First-principles data

Formula; Symmetry; Case; Method; Remark; Result; lab value
Cd2Zn4SeTe5; P3m1; -; LDA; -; energy of formation -0.39 eV/atom; -
La₂OS₂; P4/nmm, tetragonal; -; MACE-MPA-0+D3(BJ) (machine-learned potential); without LO-TO splitting; top optical phonon 497 cm-1; -
Mg₄IrPtIn₂; P6̄m2, hexagonal; -; r²SCAN; -; "density of states within about 0.2 eV of the Fermi level 0.501 states/eV per atom; shear modulus (Hill average) 31.41 GPa; Young's modulus (Hill average) 84.63 GPa; elastic constant C11 163.9 GPa; elastic constant C12 106.5 GPa; elastic constant C13 42.20 GPa"; -
KHCl₂; P2₁/m, monoclinic; -; HSE06+BSE; -; "binding energy of the lowest direct exciton 1.233 eV; energy of the lowest bright exciton 5.574 eV; refractive index at 589 nm with excitons 1.705"; -
MgZrRuRh; F4̄3m, cubic; -; r2SCAN+rVV10; -; density of states within about 0.4 eV of the Fermi level 0.530 states/eV per atom; -
C₆H₆In₂F₂Se₄; P1̄, triclinic; under 1 GPa pressure; LDA; doubtful; hole mass (harmonic mean over directions) 3.569 m_e; -
LaTaN₂O; Fmmm, orthorhombic; biaxial ε∥ = +0.75%, (001) plane; PBE0; -; calculated band gap 2.25 eV; unstrained LaTaN2O (alloy, C2/m): band gap 1.9 eV (optical measurement)
LaNd₂SnO; P4/mmm, tetragonal; biaxial ε∥ = +2%, (001) plane; r²SCAN; -; volume 25.8 Å³/atom; -